Simulation summary

Crystal, Space group, Case, Functional, Remark, Result, experiment
CaSn2Te3, P-3m1, -, PET-OMat-S (machine-learned potential), -, compression modulus 39 GPa, -
HfCoNiSi3, R3m, -1% biaxial strain in the (0001) plane, PET-OMAD-S (machine-learned potential), -, atomic volume 14.1 Å³/atom, -
PdScSi, P-6m2, -, PET-OMAD-S (machine-learned potential), -, compression modulus 126 GPa, -
Sc2C3N6, C2/m, -, r²SCAN, -, "calculated density 2.885 g cm⁻³; mean distance to the closest neighbouring atom 1.398 Å; lattice parameter a 13.64 Å; lattice parameter b 3.512 Å; length of lattice vector c 5.072 Å; ∠(a, c) of the conventional cell 95.80 deg", -
SSe4Sr5, I4/mmm, -, rVV10, doubtful, conduction-band effective mass 0.39 m₀, -
NaMoAl2F6, Fm-3m, -, r²SCAN, -, largest local magnetic moment (spin contribution) 1.953 μB, -
AgO3Sb, C2/m, -, HISS+SOC, -, atomic volume 14.0 Å³/atom, "AgO3Sb (Fd-3m): volume = 13.44 Å³/atom (298 K, diffraction)"
Bi2CaO6Sr, R3, ε_biax = -1.5% in the (10-10) plane, r²SCAN, without LO-TO splitting, highest phonon wavenumber at q = 0 (without LO–TO splitting) 625 cm⁻¹, -
Ga2STe2, Cc, -, GGA-PBEsol, -, Debye characteristic temperature from elastic data 205.1 K, -
O3W, Pbcn, at p = 3 GPa, M08-SO, -, calculated Eg 5.98 eV, O3W (P21/c) at ambient pressure: band gap = 2.7 eV
BaCo2Sb2, I4/mmm, at the lattice parameters of BaRh2Sb2, PBEsol+SOC, -, density of states within about 0.2 eV of the Fermi energy 0.788 states/eV per atom; largest local magnetic moment (spin contribution) 0.536 μB; maximum absolute m_orb over all atomic sites 0.035 μB, -
N2SiZn, I-42d, ε_biax = -2% in the (110) plane, HSE, -, calculated Eg 4.50 eV, -
ScSiZr2, I-4m2, -, vdW-DF, -, calculated Eg 0.00 eV, -
MoZn3, P4/mmm, at the lattice parameters of TaZn3, GGA-PBEsol, -, "density of states within about 0.2 eV of the Fermi energy 0.787 states/eV per atom; average Fermi velocity 3.538 10⁵ m/s; Drude plasma frequency for light polarized in the basal plane 5.130 eV; (ρλ)_avg over directions 9.194 10⁻¹⁶ Ω m²; bulk resistivity × MFP, basal plane 9.194 10⁻¹⁶ Ω m²; c-axis resistivity scaling figure of merit (ρ0λ) 9.195 10⁻¹⁶ Ω m²", -
AgCu2FrSe2, C2/m, -, r²SCAN, -, calculated direct band gap 1.869 eV, -
Au2GaZr, Fm-3m, -, r²SCAN, -, calculated density 12.70 g cm⁻³; mean distance to the closest neighbouring atom 2.867 Å; lattice parameter a 6.620 Å; average nearest-neighbor distance at the 8-coordinate Au site 2.867 Å, -
F6Tl2V, Fm-3m, -, PBEsol+SOC, "doubtful: the average over energy may be far from the value at the Fermi level itself, and can even change the other way", density of states within about 0.2 eV of the Fermi energy 0.865 states/eV per atom, -
GaN4PZn2, I-4, ε_biax = +1% in the (001) plane, HSE, -, atomic volume 10.7 Å³/atom, -
CaY2TiO6, R3, on the lattice of CaIn2TiO6, r²SCAN, without LO-TO splitting, highest phonon wavenumber at q = 0 (without LO–TO splitting) 700 cm⁻¹, -
Mg2N3P, Cmc21, ε_biax = -2% in the (100) plane, r²SCAN, -, longest N bond length in the first coordination shell 1.672 Å; (100) out-of-plane strain 1.469 %, -
AgSr2, Pnnm, at p = 2 GPa, AM05, -, lowest zone-center optical phonon frequency (negative if imaginary) 27.37 cm⁻¹, -
VPt, P4/mmm, +1% biaxial strain in the (001) plane, r²SCAN, -, atomic volume 14.2 Å³/atom, unstrained VPt (P4/mmm): volume = 14.08 Å³/atom (diffraction)
HK, R3m, -, r²SCAN, -, low-frequency dielectric constant 7.0, -
Cu2Ta, I4/mmm, -, r²SCAN, -, atomic volume 13.7 Å³/atom, -